Computed values

* Ru3PtAl4 (space group Pmmm): r2SCAN volume 13.4 Å3/atom
* BaCa2O3 (space group P-3m1), (10-13) surface: r2SCAN surface energy 0.65 J/m^2
* AsInO4 (space group Cmcm): the study of doping limits (r²SCAN, against HSE06's band edges) p-type pinning level E_pin − E_VBM 1.12 eV, CBM energy minus n-type Fermi-level pinning energy -0.90 eV
* Pt8Ag14F (space group R-3m): r2SCAN volume 15.9 Å3/atom
* Zr3Te4 (space group P63/m): r2SCAN volume 30.6 Å3/atom
* LiSrN (space group P4/mmm): r²SCAN+rVV10 volumetric mass density 3.28 g/cm³, cohesive energy per atom 3.27 eV/atom, DOS(EF) 0.148 per eV per atom
* CuPt-ordered AsGa2P: r2SCAN calculated bandgap energy 1.46 eV [experiment: AsGa2P (alloy, F-43m): band gap 2.0 eV (300 K)]
* Ga31MoSb16Sn8Te8 (space group Cm): r²SCAN+rVV10 (remark: the magnetic order is undecided) magnetic moment 0.05 μB/atom
* LiSrBiMoO6 (space group P21): r2SCAN volume 13.3 Å3/atom
* Ba16GdO40Sc15 (space group Pm): r2SCAN elastic shear modulus 51 GPa, Young modulus 133 GPa
* La3Tl2 (space group P4/mbm): r2SCAN elastic shear modulus 20 GPa, Young modulus 53 GPa
* BiNi2Te (space group P-6m2): r2SCAN elastic shear modulus 42 GPa, Young modulus 110 GPa
* Rb4NaVWO4F8 (space group Pmm2), (121) surface: r²SCAN+rVV10 surface energy 0.39 J/m^2
* BaW4B4 (space group C2/m): r2SCAN calculated bandgap energy 0.00 eV
* Bi3La6RhSe2 (space group C2/m): r2SCAN volume 32.6 Å3/atom
* Te3Ti(100) surface (space group P21/m): vdW-DF-cx work function φ 4.83 eV
* IrSnTa (space group P42/mmc): r2SCAN volume 20.0 Å3/atom
* AlGa2Hg2InS8 (space group P2): HSE06+D3 volume 22.3 Å3/atom
* Hf2Hg2N3Zr2 (space group P-3m1): r2SCAN magnetic moment 0.00 μB/atom
* AlCo4Mn3(100) surface (space group I4/mmm): r2SCAN surface energy 2.38 J/m^2
* Al2BeO4 (space group Fd-3m), Cl interstitial (Cl_i): r²SCAN+rVV10, against HSE06's band edges donor ionization energy 3.72 eV, acceptor ionization energy ΔEA from the valence band edge 5.56 eV, energy separation between the deepest defect level and the nearest band edge 3.72 eV
* BCu12Hg5PS5Se18Sn6 (space group P1): r²SCANh calculated bandgap energy 0.41 eV
* ScIn7O12 (space group R-3): r2SCAN formation energy -2.08 eV/atom
* Al7Mn4 (space group I4/mmm): r2SCAN formation energy -0.23 eV/atom